Compound	Space group	System	Method	Remark	Result	observed
fcc Ar	No. 225	under an applied pressure of 3 GPa	sX-LDA	-	calculated band gap Eg 10.08 eV	Ar (fcc, Fm-3m) at ambient pressure: band gap = 14.2 eV
CaIrO3-type Fe2O3	-	(010) plane strained biaxially by -2.4%	PBEsol	doubtful	average volume per atom 8.4 Å³ per atom	unstrained Fe2O3 (R-3c): volume = 10.09 Å³/atom (diffraction)
cubic CsNa2As	No. 225	-	QSGW	-	calculated minimum direct energy gap 2.119 eV	-
BaHfAs2	P63/mmc	-	SevenNet-l3i5 (machine-learned potential)	without LO-TO splitting	highest Γ-point phonon frequency 179 cm^-1	-